{"compound": "Ba2PtIrN2", "space_group": "P4/mmm", "method": "PBEsol", "volume [Å³ per atom]": 20.9}
{"compound": "filled skutterudite Fe4LaP12", "expt.": "volume 14.13 Å³/atom (diffraction)", "method": "r2SCAN, at 300 K with vibrations", "volume at 300 K with vibrations by r2SCAN [Å³ per atom]": 14.11}
{"compound": "PtSr2", "space_group": "R-3m", "method": "r2SCAN", "formation energy [eV per atom]": -0.67}
{"compound": "RuTeZr", "space_group": "F-43m", "method": "r2SCAN", "density [g/cm³]": 8.53, "energy above competing phases [meV/atom]": -53, "cohesive energy [eV/atom]": 5.58}
{"compound": "AsSi", "space_group": "P6_3/mmc", "expt.": "AsSi (C2/m): band gap 1.45 eV (powder, diffuse reflectance)", "method": "HSE06", "calculated least direct gap [eV]": 2.30}
{"compound": "CsF4Lu", "space_group": "Cmcm", "method": "r2SCAN", "volume [Å³ per atom]": 21.3}
{"compound": "PdAlO2", "space_group": "R-3m", "system": "compare: mixture", "method": "BEEF-vdW", "formation energy in BEEF-vdW [eV per atom]": -2.008, "spread of the formation energy over BEEF-vdW's ensemble [eV per atom]": 0.297, "spread of the energy above the mixture of its competing phases [meV per atom]": 20, "share of the ensemble in which it lies below the mixture of its competing phases [%]": 69}
{"compound": "BBr4K", "space_group": "I4_1/a", "method": "r2SCAN+rVV10", "volume [Å³ per atom]": 29.6}